Simulation summary

According to MS2, TiWAl (P63/mmc) has a D(E) averaged from about 0.2 eV below to about 0.2 eV above EF of 0.510 states/eV per atom.
At the HSE level, orthorhombic platinum silicide (+1% [001] uniaxial strain) shows a D(E) averaged from about 0.2 eV below to about 0.2 eV above EF of 0.181 states/eV per atom, a strain-induced change in total energy of 0.808 meV atom⁻¹ and a uniaxial stress (tension positive) of 1.909 GPa.
At the r²SCAN level, As1 Ir1 La1 (I4₁md) (biaxial ε∥ = +1%, (100) plane) shows a D(E) averaged from about 0.2 eV below to about 0.2 eV above EF of 0.528 states/eV per atom, a strain-induced change in total energy of 2.323 meV atom⁻¹ and a mean in-plane stress (negative in compression) of 1.707 GPa.
At the rVV10 level, As1 La1 Mn1 (P4/nmm) shows a D(E) averaged from about 0.2 eV below to about 0.2 eV above EF of 0.643 states/eV per atom, a degree of spin polarisation around EF of -27.82 %, an isotropic shear modulus μ (Hill approximation) of 40.67 GPa, an isotropic Young's modulus in the Voigt–Reuss–Hill (VRH) scheme of 101.9 GPa, a single-crystal elastic constant C11 of 137.1 GPa and a single-crystal elastic constant C12 of 71.67 GPa.
According to HSE, TiAl3 (P63/mmc) has a D(E) averaged from about 0.2 eV below to about 0.2 eV above EF of 0.411 states/eV per atom.
According to vdW-DF-cx, InZn (I41/amd) has a D(E) averaged from about 0.2 eV below to about 0.2 eV above EF of 0.339 states/eV per atom and an average Fermi velocity of 15.78 10⁵ m/s.
At the r²SCAN level, Pb1 V3 (Cmcm) (constrained to the Ti₃Pb lattice) shows a D(E) averaged from about 0.2 eV below to about 0.2 eV above EF of 1.092 states/eV per atom.
At the TM level, Mg3 Y1 (Pm-3m) shows a D(E) averaged from about 0.2 eV below to about 0.2 eV above EF of 0.862 states/eV per atom and an average Fermi velocity of 4.614 10⁵ m/s.
At the GGA-PBEsol level, Nb5 W3 (P4/mmm) shows a D(E) averaged from about 0.2 eV below to about 0.2 eV above EF of 0.839 states/eV per atom, an isotropic shear modulus μ (Hill approximation) of 64.65 GPa, an isotropic Young's modulus in the Voigt–Reuss–Hill (VRH) scheme of 177.2 GPa, a single-crystal elastic constant C11 of 366.2 GPa, a single-crystal elastic constant C12 of 161.2 GPa and a single-crystal elastic constant C13 of 161.7 GPa.
According to HSE, Ge5 Pb2 Si3 (R3m) has a D(E) averaged from about 0.2 eV below to about 0.2 eV above EF of 0.074 states/eV per atom.
At the MS-B86bl level, scandium monosulfide (P-6m2) shows a D(E) averaged from about 0.2 eV below to about 0.2 eV above EF of 1.333 states/eV per atom and an average Fermi velocity of 2.286 10⁵ m/s.
According to HSE, Mo4 Nb3 Ta1 (Pmmm) (+0.8% [010] uniaxial strain) has a D(E) averaged from about 0.2 eV below to about 0.2 eV above EF of 0.550 states/eV per atom, a strain-induced change in total energy of 0.276 meV atom⁻¹ and a uniaxial stress (tension positive) of 0.972 GPa.
According to mBEEF, FeB (Cmcm) has a D(E) averaged from about 0.2 eV below to about 0.2 eV above EF of 0.503 states/eV per atom, an average Fermi velocity of 3.719 10⁵ m/s, a degree of spin polarisation around EF of -50.16 % and a largest atomic spin magnetic moment of 1.924 Bohr magnetons. Experimentally, FeB (Pnma) has an ordered moment of 1.1 μB (for Fe, 4 K, magnetisation).
According to GGA-PBEsol, Cu1 In1 Sc2 (P4/mmm) has a D(E) averaged from about 0.2 eV below to about 0.2 eV above EF of 0.833 states/eV per atom, an average Fermi velocity of 2.989 10⁵ m/s, an isotropic shear modulus μ (Hill approximation) of 42.46 GPa, an isotropic Young's modulus in the Voigt–Reuss–Hill (VRH) scheme of 109.2 GPa, a single-crystal elastic constant C11 of 123.9 GPa and a single-crystal elastic constant C12 of 60.46 GPa.
According to HSE, Ta4NiCo (I422) (+1.5% uniaxial strain along [001], other dimensions held) has a D(E) averaged from about 0.2 eV below to about 0.2 eV above EF of 0.740 states/eV per atom, a strain-induced change in total energy of 4.406 meV atom⁻¹ and a uniaxial stress (tension positive) of 6.038 GPa.
According to HISS, MoZr2TiN4 (Cmmm) has a D(E) averaged from about 0.2 eV below to about 0.2 eV above EF of 0.166 states/eV per atom.
According to vdW-DF-cx, Ir2 Ni1 Pt1 (I-4m2) (biaxial ε∥ = +1.5%, (001) plane) has a D(E) averaged from about 0.2 eV below to about 0.2 eV above EF of 1.214 states/eV per atom, an average Fermi velocity of 3.304 10⁵ m/s, a strain-induced change in total energy of 8.581 meV atom⁻¹ and a mean in-plane stress (negative in compression) of 5.959 GPa.
According to LDA, B4 Ga1 P4 Sb1 (Imm2) has a D(E) averaged from about 0.2 eV below to about 0.2 eV above EF of 0.037 states/eV per atom.
At the AM05 level, Heusler MnCo2Si (Fm-3m) shows a D(E) averaged from about 0.2 eV below to about 0.2 eV above EF of 0.306 states/eV per atom, an average Fermi velocity of 5.081 10⁵ m/s, a degree of spin polarisation around EF of 92.19 % and a largest atomic spin magnetic moment of 2.926 Bohr magnetons. As measured, it has an ordered moment of 3.57 μB (Heusler, for Mn).
According to TM, P1 Sc4 Se3 (Pm-3m) (biaxial ε∥ = -1%, (111) plane) (remark: doubtful) has a D(E) averaged from about 0.2 eV below to about 0.2 eV above EF of 0.461 states/eV per atom.
At the GGA-PBEsol level, LaNi2Ge (R-3m) (remark: doubtful: the average over energy may be far from the value at the Fermi level itself, and can even change the other way) shows a D(E) averaged from about 0.2 eV below to about 0.2 eV above EF of 0.735 states/eV per atom.
At the LDA level, WRu2Ag (Cmcm) (on the lattice of WRu2Ir) shows a D(E) averaged from about 0.2 eV below to about 0.2 eV above EF of 0.925 states/eV per atom.
At the GGA-PBEsol level, CoPd7 (I4/mmm) shows a D(E) averaged from about 0.2 eV below to about 0.2 eV above EF of 1.451 states/eV per atom, a degree of spin polarisation around EF of -46.69 %, an isotropic shear modulus μ (Hill approximation) of 72.67 GPa, an isotropic Young's modulus in the Voigt–Reuss–Hill (VRH) scheme of 194.9 GPa, a single-crystal elastic constant C11 of 258.9 GPa and a single-crystal elastic constant C12 of 179.3 GPa.
According to HSE12, D019 Fe₃Sn (uniaxially strained by +1% along [1-100], zero transverse strain) has a D(E) averaged from about 0.2 eV below to about 0.2 eV above EF of 0.267 states/eV per atom, a degree of spin polarisation around EF of -18.06 % and a largest atomic spin magnetic moment of 3.177 Bohr magnetons. When unstrained Fe3Sn (D0_19, P63/mmc) is measured, the ordered moment is 2.27 μB (for Fe, 77 K).
According to GGA-PBEsol, Hf2CCd (R3m) (on the lattice of Hf2CSn) has a D(E) averaged from about 0.2 eV below to about 0.2 eV above EF of 0.595 states/eV per atom, an average Fermi velocity of 3.373 10⁵ m/s, a ħω_p (directional average) of 3.794 eV, a Drude plasma frequency for light polarized in the basal plane of 4.311 eV, a Drude plasma energy ħω_p along the c axis of 2.453 eV and a ρ × λ (directional average) of 14.73 10⁻¹⁶ Ω m².
According to AM05, IrRhZnSn (F-43m) (on the lattice of IrRhZnGa) has a D(E) averaged from about 0.2 eV below to about 0.2 eV above EF of 0.467 states/eV per atom and an average Fermi velocity of 4.248 10⁵ m/s.
According to HSE, Au3 Nb2 Ta1 (P4/mmm) (constrained to the TaNb₂Rh₃ lattice) has a D(E) averaged from about 0.2 eV below to about 0.2 eV above EF of 0.456 states/eV per atom.
At the AM05 level, Ag1 Cd6 Pt1 (Amm2) shows a D(E) averaged from about 0.2 eV below to about 0.2 eV above EF of 0.317 states/eV per atom.
According to GGA-PBEsol, As1 Ba2 P3 Sr1 Tl2 (Cm) has a D(E) averaged from about 0.2 eV below to about 0.2 eV above EF of 0.146 states/eV per atom.
At the GGA-PBEsol level, Sc3RhZn2 (P4/mmm) (on the lattice of Y3RhZn2) shows a D(E) averaged from about 0.2 eV below to about 0.2 eV above EF of 0.830 states/eV per atom.
At the HSE level, delafossite PdCoO₂ shows a D(E) averaged from about 0.2 eV below to about 0.2 eV above EF of 0.078 states/eV per atom.
At the r2SCAN+D3(BJ)-ATM level, rhombohedral antimony (remark: doubtful: the k-mesh, or the interpolation on it, may be too coarse) shows a D(E) averaged from about 0.2 eV below to about 0.2 eV above EF of 0.052 states/eV per atom.